Calculated properties

crystal; space group; case; theory; remark; result; experimental value
ordered Cd0.75Hg0.25Te; P-43m; -; PET-MAD-S 1.6 (machine-learned potential); -; atomic volume 35 Å³ per atom; -
Ga4AlN3P2; R3m; (11-20) surface, 3.4 Å film; r2SCAN; -; ionization potential 6.0 eV; -
(111)-oriented L12 FePd3 surface; -; thickness t = 6.7 Å; EAM (force field); -; surface energy per unit area 1.6 J m⁻²; -
(100)-oriented FeB-type YPt surface; Pnma; thickness t = 10.4 Å; PBEsol; -; "⟨d_NN⟩ 2.830 angstrom; extent of the slab's atomic coordinates along the surface normal 9.077 angstrom; minimum interatomic distance 2.809 angstrom"; -
NaLiCO3; C2/m; -; PBE; -; maximum zone-centre phonon frequency ω_max of the modelled cell 1420 cm⁻¹; -
intermetallic PdNi; P-6m2; -; PBEsol; -; ΔE_f 0.1 eV per atom; -
Cd3SeTe2; Cm; Sb_Se defect, 1 in every 5 substituted; PBE; -; "unit-cell parameter a 7.986 angstrom; b lattice parameter 13.75 angstrom; lattice parameter c 4.618 angstrom; average of the 4 shortest interatomic distances from the doping site 2.791 angstrom; per-atom volume change ΔV/V_0 1.068 %"; -
Hf5C2N3; I4/mmm; -; PBEsol; -; electronic DOS in a window of about ±0.2 eV centered on the Fermi energy 0.234 states/eV per atom; -
(110)-oriented intermetallic PtNi3Al4 surface; P4/mmm; thickness t = 4.1 Å; r²SCAN+rVV10; doubtful: it includes the strain energy of another functional's geometry; surface energy per unit area 1.9 J m⁻²; -
intermetallic Cu4InAu3Sn4; P4mm; Pd_Au defect (site 3 of 3), 1 in every 6 substituted; PBE; -; energy of substitution -0.3 eV; -
CdI2-type HfS2; -; -; PBE; -; calculated E_g^dir 1.842 eV; -
(11-20)-oriented ordered In0.5Ga0.5P surface; R-3m; thickness t = 3.7 Å; SevenNet-0 (machine-learned potential); -; surface energy per unit area 0.4 J m⁻²; -
body-centered cubic Au; -; Cu_Au defect, 1 in every 32 substituted; SevenNet-l3i5 (machine-learned potential); -; energy of substitution 0.0 eV; -
Na2MgSiO4; Pc; neutral O vacancy (site 2 of 4), 32-atom cell, from the pure elements; WC; doubtful: it includes the strain energy of another functional's geometry; formation enthalpy 6.1 eV; -
CdAl2; Immm; (100) surface, 4.3 Å film; RPBE; doubtful; electronic DOS in a window of about ±0.2 eV centered on the Fermi energy 0.700 states/eV per atom; -
Sb4Se3Te3; Pm; sheet, 2 layers; r²SCAN+D3(BJ); doubtful; ionization potential 5.4 eV; -
MoSSe; Cm; freestanding sheet, 2-layer; rSCAN; -; calculated bandgap 1.1 eV; MoSSe (Janus 1H monolayer, P3m1): optical gap = 1.75 eV (monolayer, 77 K, photoluminescence)
tantalum vanadium carbide (TaVC2); P4/mmm; (110) surface, thickness t = 10.8 Å; revPBE+SOC; -; electronic DOS in a window of about ±0.2 eV centered on the Fermi energy 0.516 states/eV per atom; -
TiOBr; Pmmn; freestanding sheet, 1 layer thick; PBE+D3(BJ); -; work function Φ 4.8 eV; -
MgZnGe2O6; R3; -; RPBE; doubtful: it includes the strain energy of another functional's geometry; ΔE_f -1.6 eV per atom; -
HfTiN2Cl2; P21/m; -; PBE+D3(BJ); -; atomic volume 18 Å³ per atom; -
indium gallium nitride (InGa5N6); P3m1; Hg_Ga defect (site 1 of 5), 1 in every 15 substituted; r²SCANh; doubtful; "total magnetization of the cell 0.115 Bohr magnetons; maximum site-projected spin moment 0.025 Bohr magnetons"; -
Pb6S5Se; P-3m1; -; MACE-MPA-0 (machine-learned potential); -; atomic volume 28 Å³ per atom; -
CsCl-type CoFe; -; -; PBE; -; maximum site-projected spin moment 2.763 Bohr magnetons; ordered moment = 3 μB (B2, for Fe, ordered alloy, approximate value, polarised neutron diffraction)